Formula, Space group, Method, Result, experiment
LiMnNiSi, "F-43m, No. 216", DFT (r2SCAN), formation energy -0.33 eV per atom, -
LiZnN, Pnma, hybrid DFT (HSE06), volume 9.8 A^3/atom, LiZnN (F-43m): volume = 9.67 Å³/atom (diffraction)
Au2SnF8, "P-1, No. 2", r2SCAN+rVV10, formation energy -1.76 eV per atom, -
Pb2TeSe, R-3m, r2SCAN+rVV10, crystal density 8.20 g/cm3; E_hull (compound itself excluded from the hull) 8 meV/atom; atomisation energy per atom 3.42 eV per atom, -
Cs3P7, "R3, No. 146", HSEsol, formation energy -0.43 eV per atom, -
NaAuCO3, "P4/mcc, No. 124", DFT (r2SCAN), net magnetization 0.00 Bohr magnetons per atom, -
UMn4P2, "P4_2/mnm, No. 136", r2SCAN+rVV10, formation energy -0.66 eV per atom, -
CuMn2Ge2O6(OH)4, "P2_1/c, No. 14", DFT (r2SCAN), calculated energy band gap 1.13 eV, -
La2ThSnSe3, "Cc, No. 9", r2SCAN+rVV10, volume 27.4 A^3/atom, -
HfFeP, "Pnma, No. 62", DFT (r2SCAN), crystal density 10.45 g/cm3; atomisation energy per atom 5.76 eV per atom; DOS at EF 0.389 per eV per atom, -
Bi2NiFeO6, "P4mm, No. 99", r2SCAN+U, formation energy -1.27 eV per atom, -
Lu3AlO6, "Cmc2_1, No. 36", hybrid DFT (HSE06), calculated direct band gap 5.85 eV; crystal density 8.67 g/cm3; E_hull (compound itself excluded from the hull) 32 meV/atom, -